Computed values

In experiments on unstrained BaS (Fm-3m), the highest zone-centre phonon is 150 cm⁻¹ (infrared reflection TO mode). Within PBEsol, rock-salt BaS (+2% uniaxial strain along [110], other dimensions held) (remark: without LO-TO splitting) is found to have an ω_max(Γ) of 150 cm^-1.
Within r²SCAN, ordered NbAs0.5P0.5 (space group Cm, #8) (-4.5% uniaxial strain along [100]) is found to have a maximum first-shell bond length around niobium of 2.634 Å and an avg. transverse strain εT of 1.190 %.
Within EAM (force field), B11 TiAg (+2.25% uniaxial strain along [001]) is found to have a total energy per atom referenced to zero strain of 1.242 meV per atom and a uniaxial stress σ (positive in tension) of 1.022 GPa.
Within PBE, CsYV2O6 (space group P4/mmm, #123) is found to have an a of 3.960 Å, a cell length c of 7.622 Å, a theoretical density of 5.832 g/cc and an average nearest-neighbor distance of 2.088 Å.
B2 NiTi (space group Pm-3m) was studied in PBE, where its density of states within about 0.2 eV of the Fermi energy equals 1.414 states/eV per atom and its average electron speed at the Fermi level equals 3.347 10⁵ m/s.
Within SevenNet-0 (machine-learned potential), MgCdZnO3 (space group P3m1, #156) is found to have a lowest zone-centre optic mode frequency (negative when imaginary) of 96.24 cm^-1.
Cu2Si (space group P6_3/mmc, #194) (at 6 GPa) was studied in r²SCAN, where its density of states within about 0.2 eV of the Fermi energy equals 0.263 states/eV per atom.
Within LDA, BAlN2 (space group P-4m2, #115) (-0.5% biaxial strain in the (001) plane) is found to have a conduction-band effective mass of 0.43 mₑ.
Ba2TiOF6 (space group Cc) (+3% uniaxial strain along [010], other dimensions held) was studied in PBEsol (remark: doubtful), where its conduction-band effective mass equals 4.92 mₑ.
MgAg2 (space group Cmcm, #63) (at 8 GPa) was studied in MACE-MPA-0 (machine-learned potential), where its V/N equals 17 Å³/atom.
Within PBE, GeTiO4 (space group P-42_1m, #113) is found to have a V/N of 10 Å³/atom.
Ta3NbCo8 (space group R3m) (-1.5% biaxial strain in the (0001) plane) was studied in PBE, where its V/N equals 12 Å³/atom.
Pb2AsI (space group Amm2, #38) (at 1 GPa) was studied in LDA, where its V/N equals 30 Å³/atom.
HfVTi2O8 (space group Cmm2) was studied in PBEsol (remark: doubtful: the average over energy may be far from the value at the Fermi level itself, and can even change the other way), where its density of states within about 0.4 eV of the Fermi energy equals 0.283 states/eV per atom and its spin polarisation of the electronic states near the Fermi level equals 91.65 %.
Within SevenNet-0+D3(BJ) (machine-learned potential), AgAsNF (space group R3m, #160) is found to have a V/N of 13 Å³/atom.
Ni2NBr (space group P3m1, #156) was studied in PBEsol, where its density of states within about 0.2 eV of the Fermi energy equals 0.955 states/eV per atom.
Within PBE, Fe2Co2PtNi7 (space group Pmm2, #25) (+3% biaxial strain in the (001) plane) is found to have a V/N of 12 Å³/atom.
Within PBEsol+D3(BJ), Ga2BP3 (space group Imm2) (+3% biaxial strain in the (001) plane) is found to have a hole eff. mass (directional harmonic avg.) of 0.234 mₑ.
ZrTiVN3 (space group P3m1) (+1.6% uniaxial strain along [1-100]) was studied in MS2, where its density of states within about 0.2 eV of the Fermi energy equals 0.508 states/eV per atom.
Ge3S2Se (space group P-3m1, #164) was studied in PBE0 (remark: doubtful: the step to a band edge, which was taken from another method's bands, may not hold here), where its theoretical lowest direct bandgap equals 0.394 eV.
A two-dimensional structure of Ge2PBr (-1% biaxial strain in its plane) was studied in LDA, where its theoretical lowest direct bandgap equals 1.199 eV.
In the lab, LaB2O4Cl (P-1) shows a = 4.235, b = 6.622, c = 8.193 Å (diffraction, on the paper's own axes). LaB2O4Cl (space group P-1, #2) (at 12 GPa) was studied in PBEsol, where its a equals 4.128 Å, its unit-cell parameter b equals 6.409 Å, its cell length c equals 7.507 Å, its theoretical density equals 4.619 g/cc, its average nearest-neighbor distance equals 1.626 Å and its shortest La nearest-neighbour distance equals 2.344 Å.
Within LDA (VWN), Mn4AuZn3 (space group P4/mmm) (-1% uniaxial strain along [100]) is found to have a density of states within about 0.2 eV of the Fermi energy of 0.733 states/eV per atom, a spin polarisation of the electronic states near the Fermi level of -34.18 % and a largest single-site spin moment (m_max) of 3.490 Bohr magnetons.
Within vdW-DF-C09, MgCr2O4 (space group Cmc2_1, #36) (+1% uniaxial strain along [001]) is found to have a total magnetic moment per atom of 0.0 Bohr magnetons per atom.